Compound	Space group	System	Functional	Ionization potential [eV]	expt.
ordered InTe0.5Se0.25S0.25	-	2D form	DFT (r2SCAN)	5.91	-
AlSb (aluminum antimonide)	No. 216	(110) face, d_slab = 6.5 Å	hybrid DFT (HSE06)	5.36	ionisation energy = 5.22 eV (single crystal, (110) face, 2e+17 carriers per cm³, 300 K, p-type, photoemission threshold)
rock-salt zinc oxide	No. 225	(001) face, d_slab = 12.8 Å	HSE06@PBE	6.54	ZnO (P63mc): ionisation energy = 7.82 eV (photothreshold)
rhombohedral antimony triselenide	-	2D form, 1 monolayer	PBE+D3(BJ)	5.39	Sb2Se3 (orthorhombic, Pbnm setting, Pnma): ionisation energy = 5.13 eV ((100) face, XPS valence band edge and secondary electron cut-off)